First-principles data

monoclinic MgWO4; HSE06+BSE; binding energy of the lowest direct exciton: 1.114 eV; energy of the lowest bright exciton: 4.024 eV; refractive index at 589 nm with excitons: 2.194 [lab value: refractive index 2.0478 (at 633 nm, middle principal value, prism coupler)]
Pb4GaTaO8 in Cmmm, no. 65; r2SCAN; lattice constant a: 5.573 Å; lattice constant b: 12.96 Å; lattice constant c: 5.568 Å; density: 9.970 g/cm³; mean distance to the nearest neighbour: 2.136 Å; shortest distance from Pb to its first shell of neighbours: 2.418 Å
Sr3Pd3Ga2Sn in Ima2, no. 46; r2SCAN; volume: 23 Å³ per atom
Ti2Ni3 in Cmcm, no. 63, +1% strain applied along the [100] axis; MEAM (force field) (remark: doubtful: it relaxed to a cell whose proportions differ from the given one's by over 8%); volume: 13 Å³ per atom
Mn4TaNbO9 in P3c1, no. 158; PBEsol+DMFT; largest lasting moment of a d shell in the paramagnet: 4.832 μB; largest instantaneous moment of a d shell: 4.849 μB
Si3C4 in C2/m, +1.5% shear strain between [100] and [010]; HSE06; mean electron mass: 0.38 electron masses
VMoS3Se in P3m1; r²SCAN+D3(BJ); net moment: 0.2 μB per atom
Co3Pb2Al in I4/mmm; PBEsol; density of states within about 0.4 eV of the Fermi level: 0.717 states/eV per atom; spin polarisation near the Fermi level: -27.00 %; largest spin moment on one atom: 0.746 μB